Simulation summary

Within r2SCAN meta-GGA, Ba₂CdS₂F₂(1 1 2) surface (P4₂/nmc, No. 137) is found to have an ionisation energy of 4.18 eV. Bi₂SeS₂ (Pnma, No. 62) was studied in vdW-DF-cx, where its ΔEf equals -0.41 eV/atom. Within r2SCAN+U, Cu2MoO4 (I-43d) is found to have a net magnetization of 0.00 Bohr magnetons per atom. TaPt₂ (Immm, No. 71) was studied in r2SCAN meta-GGA, where its G equals 112 GPa and its elastic modulus equals 297 GPa. Within r2SCAN meta-GGA, Fe₉GaGe₂ (P6₃/mmc, No. 194) is found to have a net magnetization of 1.90 Bohr magnetons per atom. Within r2SCAN meta-GGA, BaMg₂Cl₆ (P3̄1m, No. 162) is found to have a volumetric mass density of 2.69 g cm⁻³, a formation energy with respect to competing phases of 24 meV per atom and an atomization energy per atom of 3.87 eV/atom. Within evGW0 from r2SCAN, Ga₃AlO₆ (P1̄, No. 2) is found to have a minimum direct band gap (evGW0) of 5.87 eV. As measured, Al0.5Ga1.5O3 (alloy, monoclinic beta, C2/m) has a band gap of 5.15 eV (film, XPS energy loss onset). Lu2MgHfAs4 (I4/mmm) was studied in r2SCAN meta-GGA, where its net magnetization equals 0.00 Bohr magnetons per atom. Cs₄Bi₂O₅(0 1 0) surface (P1̄, No. 2) was studied in r2SCAN+rVV10, where its surface energy σ equals 0.30 J m⁻². ThCr2Si2-type ScCo₂Si₂(0 0 1) surface (no spin) was studied in r2SCAN meta-GGA, where its electron work function equals 3.26 eV. LiSi₂N₃ (Cmc2₁, No. 36) was studied in DD-r2SCANH, where its theoretical bandgap equals 7.63 eV. In experiments on LiSi2N3 (Cmc21), the band gap is 6.4 eV (powder). Cs₂MnSe₂ (P4₂/m, No. 84) was studied in r2SCAN+rVV10, where its largest site-resolved magnetic moment equals 4.19 μB, its magnetization equals 0.00 T and its energy advantage of parallel spin alignment over the best alternative arrangement equals -126 meV per magnetic atom.